Calculated properties

[PBEsol+SOC] TiPdTe4 (P-3m1), on the lattice of PtPdTe4: net magnetic moment μ = 0.07 μB per atom
[r2SCAN+D4] RbAgGaF5 (Pmmm): min. optical phonon freq. at Γ (imag. as negative) = 35.08 cm^-1, one-third of the trace of the high-frequency dielectric tensor = 2.196, zero-frequency electronic refractive index (directional average) = 1.482
[optB88-vdW] Ag3B (P6322) (remark: doubtful: it includes the strain energy of another functional's geometry): formation energy from the elements = 0.53 eV/atom
[PET-OMAD-S (machine-learned potential)] SrAg2SeTe (P3m1): Hill shear modulus = 9.63 GPa, Young's modulus (Voigt–Reuss–Hill average) = 27.08 GPa, elastic constant C11 = 76.04 GPa, elastic constant C12 = 38.27 GPa, elastic constant C13 = 34.31 GPa, elastic constant C33 = 69.47 GPa
[PET-OMAD-S (machine-learned potential)] shandite-type Ni3In2Se2: mean atomic volume = 16.6 Å³/atom
[DFT-PBEsol] Mg3Ta2NbPt6 (Cmmm): electronic density of states near the Fermi level (within about 0.4 eV) = 0.408 states/eV per atom, Hill shear modulus = 101.8 GPa, Young's modulus (Voigt–Reuss–Hill average) = 256.8 GPa, highest Γ-point phonon frequency of the simulation cell = 320.9 cm^-1, mixing enthalpy with respect to P4/mmm MgTaPt2 and P4/mmm MgNbPt2 = -1.834 meV per atom, polycrystalline Poisson's ratio ν (Hill average) = 0.261
[DFT-HSE06] Au2SiS3 (Cc): electron effective mass = 0.44 m_e
[DFT-r2SCAN] dirubidium selenide (Fdd2), on the lattice of Cs2Se: avg. NN distance rNN = 3.445 Å, mean Rb-site bond distance (CN = 8) = 3.820 Å
[TASK] KB2TaO6 (R-3) (remark: doubtful): electron effective mass = 1.21 m_e
[SevenNet-l3i5+D3(BJ) (machine-learned potential)] Sc2S2O6ClF (Pm): B0 = 38 GPa
[DFT-r2SCAN] NaPd3B (P6/mmm): mean atomic volume = 14.7 Å³/atom
[r2SCAN+rVV10] stannous sulfide (Cmc21), at 1 GPa: longest Sn bond length in the first coordination shell = 2.662 Å, volume change = -3.218 %
[DFT-r2SCAN] MgCdZnO3 (P-3m1) (remark: without LO-TO splitting): highest-frequency Γ mode without LO–TO splitting = 614 cm^-1
[HLE16] YTl2BiS4 (P2/m): one-third of the trace of the high-frequency dielectric tensor = 7.061, zero-frequency electronic refractive index (directional average) = 2.657
[r2SCAN+SOC] BaAgGa (P4/nmm): formation energy from the elements = -0.31 eV/atom
[DFT-r2SCAN] Cs4BeBi2 (R-3m): mean atomic volume = 53.2 Å³/atom
[DFT-PBEsol] Zr3Mo2 (R-3m), on the lattice of Ti3Mo2: electronic density of states near the Fermi level (within about 0.2 eV) = 1.129 states/eV per atom, polarization-averaged intraband plasma energy = 6.370 eV, c-axis Drude plasma frequency = 7.035 eV, directionally averaged resistivity–mean free path product = 6.366 10⁻¹⁶ Ω m², ρλ perpendicular to the c-axis = 6.932 10⁻¹⁶ Ω m², c-axis resistivity scaling figure of merit (ρ0λ) = 5.473 10⁻¹⁶ Ω m²
[N12] Mo5As2P3 (P-6m2): formation energy from the elements = -0.72 eV/atom
[r2SCAN+D3(BJ)] Hf2TiSe6 (P-3m1): min. optical phonon freq. at Γ (imag. as negative) = 18.35 cm^-1
[optB86b-vdW] SnInPSe (P3m1), on the lattice of SnInAsSe (remark: doubtful: the gap is so narrow that the bands may be crossed or inverted): theoretical electronic band gap = 0.14 eV
[DFT-HSE06] zinc telluride (P6422), -1.2% biaxial strain in the (11-20) plane: theoretical electronic band gap = 1.27 eV [experiment: unstrained ZnTe (F-43m): band gap = 2.26 eV]
[PET-OMAD-S (machine-learned potential)] MgZnO2 (P4/nmm): isotropic average of the lattice thermal conductivity tensor at 300 K = 10.21 W/mK, κL (⊥ c, 300 K) = 11.04 W/mK, κL along the c axis at 300 K = 8.527 W/mK, direction-averaged lattice contribution to the thermal conductivity at 300 K with every element isotopically pure = 10.40 W/mK
[TASK] Na2PbBr4 (Cmmm) (remark: doubtful): hole effective mass mh* harmonically averaged over directions = 1.548 m_e
[DFT-PBEsol] W3CrSi2C6 (P3m1): formation energy from the elements = 0.38 eV/atom